{"formula": "O3-VLiO2", "xc": "r²SCANh", "calculated energy gap [eV]": 1.7}
{"formula": "AgSiBS4", "sg": "I-4", "xc": "HSE06", "calculated energy gap [eV]": 3.5}
{"formula": "cubic pyrochlore silver antimonate", "xc": "HSE06", "calculated energy gap [eV]": 2.1, "experimental value": "optical gap = 2.3 eV (at room temperature, by spectroscopic ellipsometry, on a polished pressed pellet)"}
{"formula": "Nb2SrBa3O9", "sg": "P-3m1", "xc": "HSE06", "calculated energy gap [eV]": 4.5}
{"formula": "Fe2Ga2TiN5", "sg": "P1", "xc": "r2SCAN", "calculated energy gap [eV]": 0.7}
{"formula": "Sr2LuNbO6", "sg": "P21/c", "xc": "HSE06", "calculated energy gap [eV]": 4.9}
{"formula": "MoBr3 (molybdenum tribromide)", "sg": "C2/m", "xc": "HSE06", "calculated energy gap [eV]": 2.8}
{"formula": "wurtzite MgS", "sg": "P63mc", "xc": "GW (G₀W₀@r²SCAN)", "calculated energy gap [eV]": 5.6}
{"formula": "Ta2SnCuSe4", "sg": "R3m", "xc": "r2SCAN", "calculated energy gap [eV]": 0.0}
{"formula": "HgAsO3", "sg": "P-31m", "xc": "r2SCAN", "calculated energy gap [eV]": 1.9}
{"formula": "In2ZnCu2Li3", "sg": "I-4m2", "xc": "r2SCAN", "calculated energy gap [eV]": 0.0}
{"formula": "Cu2ZnTiS4", "sg": "Pma2", "xc": "HSE06", "calculated energy gap [eV]": 2.9}
{"formula": "ZrHfO2S2", "sg": "P4mm", "xc": "HSE06", "calculated energy gap [eV]": 1.8}
{"formula": "Bi2ZnTiO6 (bismuth zinc titanate)", "sg": "Cm", "xc": "vdW-DF3-opt2", "calculated energy gap [eV]": 2.2}
{"formula": "NbNTe", "sg": "P4/nmm", "xc": "HSE06", "calculated energy gap [eV]": 0.0}
{"formula": "Be4OF6", "sg": "P6_3mc", "case": "start: r²SCAN", "xc": "GW (G₀W₀@r²SCAN)", "calculated energy gap [eV]": 13.5}
{"formula": "AuLi2F5", "sg": "I4/mcm", "xc": "DD-r²SCANH with spin-orbit coupling", "calculated energy gap [eV]": 6.8}
{"formula": "PbB6", "sg": "Pm-3m", "xc": "r2SCAN", "calculated energy gap [eV]": 1.1}
{"formula": "Ruddlesden-Popper Sr2TiO4", "sg": "I4/mmm", "xc": "HSE06", "calculated energy gap [eV]": 3.6, "experimental value": "optical gap = 3.46 eV (from a Tauc plot for an indirect gap, at an unstated temperature, by diffuse reflectance, on a powder)"}
{"formula": "GaCsO2", "sg": "I-42d", "xc": "PBEsol", "calculated energy gap [eV]": 3.2}
{"formula": "Ag3CsO4", "sg": "P4/mmm", "xc": "r2SCAN", "calculated energy gap [eV]": 0.0}
{"formula": "KFe2AuTe4", "sg": "P2", "xc": "r²SCAN+rVV10", "calculated energy gap [eV]": 0.5}
{"formula": "Zn2SiS4", "sg": "Fd-3m", "xc": "HSE06", "calculated energy gap [eV]": 1.8}
{"formula": "orthorhombic zinc tin nitride", "sg": "Pna2_1", "xc": "r2SCAN", "calculated energy gap [eV]": 0.5}
{"formula": "Ca2CN2Te", "sg": "C2/m", "xc": "r²SCAN+rVV10", "calculated energy gap [eV]": 2.5}
{"formula": "AlGaLa2O6", "sg": "R-3", "xc": "HSE06", "calculated energy gap [eV]": 5.9}
{"formula": "P2Cl5IBr2", "sg": "Cm", "xc": "r²SCAN+D4", "calculated energy gap [eV]": 2.5}
{"formula": "Mn4Nb2Si5", "sg": "Ibam", "xc": "r2SCAN", "calculated energy gap [eV]": 0.0}
{"formula": "mohite (dicopper tin trisulfide)", "xc": "HSE06", "calculated energy gap [eV]": 0.6}
{"formula": "Ruddlesden-Popper barium orthostannate", "sg": "I4/mmm", "xc": "HSE06", "calculated energy gap [eV]": 4.5}
{"formula": "HgLu2S2F4", "sg": "P-3m1", "xc": "r²SCAN+rVV10", "calculated energy gap [eV]": 2.0}
{"formula": "CuCs3Cl5", "sg": "P-1", "xc": "r²SCAN+rVV10", "calculated energy gap [eV]": 0.8}